Al3AsSb2 (P-4m2) / HSE06 / calculated smallest direct gap 1.400 eV / hole mass (harmonic mean over directions) 0.223 m_e
AgNb8 (I4/mmm), +1% (001) biaxial strain, out-of-plane dimension fixed / PBEsol / lowest optical phonon at the zone centre (negative if imaginary) 100.5 cm⁻¹
CdF2 (P3m1) / HSE06+D3(BJ) / calculated smallest direct gap 4.953 eV; vs measured: CdF2 (Fm-3m): smallest direct gap = 8.4 eV
YRuGa5 (P4/mmm) / MACE-MPA-0 (machine-learned potential) / bulk modulus 82 GPa
Cr3Sr2As2O2 (I-4m2), pressure: 12 GPa / HISS / density of states within about 0.2 eV of the Fermi level 0.168 states/eV per atom / spin polarisation near the Fermi level 0.80 % / largest spin moment on one atom 3.728 μB; vs measured: Cr3Sr2As2O2 (I4/mmm) at ambient pressure: ordered moment = 2.68 μB (for Cr, neutron powder diffraction)
Zr2AuZn (I4/mmm) / HSE12 / volume 19.1 Å³ per atom
ZnTiZr (I4mm) / LDA / density of states within about 0.2 eV of the Fermi level 1.159 states/eV per atom / mean Fermi velocity 2.808 10⁵ m/s
ZnAuTiSi (Pmmm) / PBEsol / transverse speed of sound in a polycrystal 2.527 km/s / elastic Debye temperature 342.4 K